When Ti4AuHgC2 in P-6m2 is calculated with PET-OMAD-S (machine-learned potential), the volume is 13.9 Å³/atom.

We ran r2SCAN+D3(BJ) on PbH4 in I-43m (remark: doubtful: two programs disagree under rev-vdW-DF2) and found that its volume is 17.1 Å³/atom.

We ran PET-OMat-S (machine-learned potential) on CoAg2Cu2 in I4/mmm and found that its volume is 14.0 Å³/atom.

When C2H12F6N6Ti in C2/m (at 4 GPa) is calculated with HSE06+D3(BJ), the volume is 8.3 Å³/atom.

Measurements on unstrained NbB (Cmcm) find a volume of 11.39 Å³/atom (diffraction). When CrB-type niobium monoboride in Cmcm (uniaxial [100] strain of +2%) is calculated with DFT-PBEsol, the volume is 11.3 Å³/atom.

We ran SG4 on Sc₂Ti₂BiSb in Cmcm and found that its volume is 20.9 Å³/atom.

When NbMoCo₆ in P6̄m2 is calculated with MACE-MPA-0 (machine-learned potential), the volume is 11.9 Å³/atom.

We ran PET-OMat-S (machine-learned potential) on MoCoSi in F-43m and found that its volume is 14.2 Å³/atom.

When beta1-Cu₃Al (under biaxial strain of +0.75% in the (110) plane) is calculated with SevenNet-0 (machine-learned potential), the volume is 12.5 Å³/atom.

We ran DFT-r2SCAN on CsRb₃Cu₂Sn₂ in Pm (under biaxial strain of -0.5% in the (010) plane) and found that its volume is 39.4 Å³/atom.

We ran HSE06+D3 on Al6Se5S in P3m1 (+3% biaxial strain in the (0001) plane) and found that its volume is 25.7 Å³/atom.

We ran HSE06+D3 on Ga₈TeSe₄S₃ in P3m1 (under biaxial strain of -1.6% in the (0001) plane) and found that its volume is 23.9 Å³/atom.